First-principles data

Formula	Space group	Case	Method	Remark	Result	experiment
tetragonal Ag₂GaScS₄	I4̄	-	PET-OMAD-S (machine-learned potential)	-	wavenumber of the lowest-lying optical phonon at the Brillouin zone centre (negative if imaginary) 39.97 cm-1	-
orthorhombic KInS	Pnma	-	r²SCAN	-	wavenumber of the lowest-lying optical phonon at the Brillouin zone centre (negative if imaginary) -122.9 cm-1	-
tetragonal LaTi₂Si₂N	I4/mmm	-	SevenNet-l3i5 (machine-learned potential)	-	wavenumber of the lowest-lying optical phonon at the Brillouin zone centre (negative if imaginary) -66.34 cm-1	-
trigonal InAl₂As₂Sb	P3m1	-	GGA-PBEsol	-	wavenumber of the lowest-lying optical phonon at the Brillouin zone centre (negative if imaginary) 40.54 cm-1	-
triclinic RbLi₂InBr₅Cl	P1	-	GGA-PBEsol	-	wavenumber of the lowest-lying optical phonon at the Brillouin zone centre (negative if imaginary) 38.20 cm-1; relative permittivity εr (electronic contribution, averaged over directions) 3.038; direction-averaged n(0) 1.743	-
rhombohedral SrSnS₃	R3̄c	keeping the BaSnS₃ lattice	GGA-PBEsol	-	wavenumber of the lowest-lying optical phonon at the Brillouin zone centre (negative if imaginary) -82.16 cm-1	-
monoclinic ordered Pt₄Sn₀.₅Ge₀.₅	C2/m	-	r²SCAN	-	wavenumber of the lowest-lying optical phonon at the Brillouin zone centre (negative if imaginary) 49.06 cm-1	-
trigonal CV₂	P3̄m1	+5.4% [0001]/[11̄00] shear strain	GFN1-xTB (tight binding)	-	wavenumber of the lowest-lying optical phonon at the Brillouin zone centre (negative if imaginary) 149.2 cm-1	-
1T-zirconium(IV) telluride	-	+1.5% strain applied along the [11̄00] axis	r²SCAN+D3(BJ)	-	wavenumber of the lowest-lying optical phonon at the Brillouin zone centre (negative if imaginary) 104.2 cm-1	-
monoclinic Li₅TlO₄	P2/m	-	SevenNet-l3i5 (machine-learned potential)	-	wavenumber of the lowest-lying optical phonon at the Brillouin zone centre (negative if imaginary) 57.35 cm-1	-
tetragonal LaZrBi	P4/nmm	-	r²SCAN	-	wavenumber of the lowest-lying optical phonon at the Brillouin zone centre (negative if imaginary) 61.07 cm-1	-
chalcopyrite copper gallium ditelluride	I4̄2d	-	r²SCAN	-	wavenumber of the lowest-lying optical phonon at the Brillouin zone centre (negative if imaginary) 59.71 cm-1; κl,avg (300 K) 12.21 W/(m·K); lattice thermal conductivity perpendicular to the c axis at 300 K 12.06 W/(m·K); κL along the c axis at 300 K 12.52 W/(m·K); Tr(κL)/3 at 300 K with zero isotopic mass variance 12.49 W/(m·K)	thermal conductivity 0.064 W/(cm K) (chalcopyrite), thermal conductivity 7.4 W/(m K) (300 K)
ZrTi2O6	Cm	at 7.5 GPa	r²SCAN	-	wavenumber of the lowest-lying optical phonon at the Brillouin zone centre (negative if imaginary) 120.6 cm-1; relative permittivity εr (electronic contribution, averaged over directions) 5.411; direction-averaged n(0) 2.326	-
BaCaCuAl	R3m	-	GGA-PBEsol	-	wavenumber of the lowest-lying optical phonon at the Brillouin zone centre (negative if imaginary) 66.79 cm-1; e-ph resistivity at 300 K (I ∥ ab) 61.27 μΩ-cm; phonon-limited resistivity along the c axis at 300 K 79.05 μΩ-cm; total EPC strength λ 0.492; electronic MFP λe (T = 300 K) 4.362 nm	-
LiPtGa	P63/mmc	on the lattice of ZrPtGa	GGA-PBEsol	-	wavenumber of the lowest-lying optical phonon at the Brillouin zone centre (negative if imaginary) -76.62 cm-1	-
tetragonal CuIn₄AlTe₈	P4̄2m	-	GGA-PBEsol	-	wavenumber of the lowest-lying optical phonon at the Brillouin zone centre (negative if imaginary) 33.11 cm-1	-
cubic TaFeAuAl	F4̄3m	-	r²SCAN	not the ground state	wavenumber of the lowest-lying optical phonon at the Brillouin zone centre (negative if imaginary) 130.5 cm-1	-
trigonal hafnium dioxide (HfO₂)	P3̄m1	-	HSE06+D3(BJ)	-	wavenumber of the lowest-lying optical phonon at the Brillouin zone centre (negative if imaginary) 295.4 cm-1	-
orthorhombic Cs₂Pd₃Se₄	Fmmm	-	GGA-PBEsol	-	wavenumber of the lowest-lying optical phonon at the Brillouin zone centre (negative if imaginary) 46.64 cm-1	-
hexagonal ScZrZn₆	P6̄m2	-	MACE-MPA-0 (machine-learned potential)	-	wavenumber of the lowest-lying optical phonon at the Brillouin zone centre (negative if imaginary) 58.19 cm-1	-
tetragonal HfZrTi₂P₂	I4mm	-	PET-OMat-S (machine-learned potential)	-	wavenumber of the lowest-lying optical phonon at the Brillouin zone centre (negative if imaginary) 121.9 cm-1	-
cubic NiAu₂Zn	Fm3̄m	-	HISS	-	wavenumber of the lowest-lying optical phonon at the Brillouin zone centre (negative if imaginary) 100.6 cm-1	-
cubic Be₄Se₃O	P4̄3m	-	r²SCAN+D4	-	wavenumber of the lowest-lying optical phonon at the Brillouin zone centre (negative if imaginary) 154.8 cm-1; relative permittivity εr (electronic contribution, averaged over directions) 5.516; direction-averaged n(0) 2.349; refractive index difference ne − no 0.000	-
rhombohedral In₃Ga₂P₄Sb	R3m	+0.8% biaxial strain parallel to (0001)	GGA-PBEsol	-	wavenumber of the lowest-lying optical phonon at the Brillouin zone centre (negative if imaginary) 27.88 cm-1	-
hexagonal Sc₂AsS	P6₃/mmc	-	PET-OMat-S (machine-learned potential)	-	wavenumber of the lowest-lying optical phonon at the Brillouin zone centre (negative if imaginary) 80.86 cm-1	-
hexagonal NaTe	P6₃/mmc	-	GGA-PBEsol	-	wavenumber of the lowest-lying optical phonon at the Brillouin zone centre (negative if imaginary) 25.34 cm-1	-
trigonal HfSnSe₂Te₂	P3m1	-	rVV10	-	wavenumber of the lowest-lying optical phonon at the Brillouin zone centre (negative if imaginary) 17.55 cm-1	-
hexagonal YAgO₂	P6₃/mmc	P = 4 GPa	GGA-PBEsol	-	wavenumber of the lowest-lying optical phonon at the Brillouin zone centre (negative if imaginary) 22.00 cm-1; relative permittivity εr (electronic contribution, averaged over directions) 5.231; direction-averaged n(0) 2.287; refractive index difference ne − no -0.096	-
rhombohedral Na₂SrSnCl₆	R3	-	PBEsol+D3	doubtful: it relaxed to a cell whose proportions differ from the given one's by over 8%	wavenumber of the lowest-lying optical phonon at the Brillouin zone centre (negative if imaginary) 59.07 cm-1	-
spinel zinc gallium oxide	Fd3̄m	P = 1.5 GPa	GGA-PBEsol	-	wavenumber of the lowest-lying optical phonon at the Brillouin zone centre (negative if imaginary) 127.1 cm-1; κl,avg (300 K) 24.46 W/(m·K); Tr(κL)/3 at 300 K with zero isotopic mass variance 24.85 W/(m·K)	ZnGa2O4 (Fd-3m) at ambient pressure: thermal conductivity 22.9 W/(m K) (single crystal, 295 K, 2-omega method)
ScAl3N4	Amm2	at 5 GPa	r²SCAN	-	wavenumber of the lowest-lying optical phonon at the Brillouin zone centre (negative if imaginary) 176.4 cm-1; κl,avg (300 K) 92.04 W/(m·K); Tr(κL)/3 at 300 K with zero isotopic mass variance 92.11 W/(m·K)	-
trigonal GaB₃As₃Sb	P3m1	-	LDA	-	wavenumber of the lowest-lying optical phonon at the Brillouin zone centre (negative if imaginary) 62.57 cm-1	-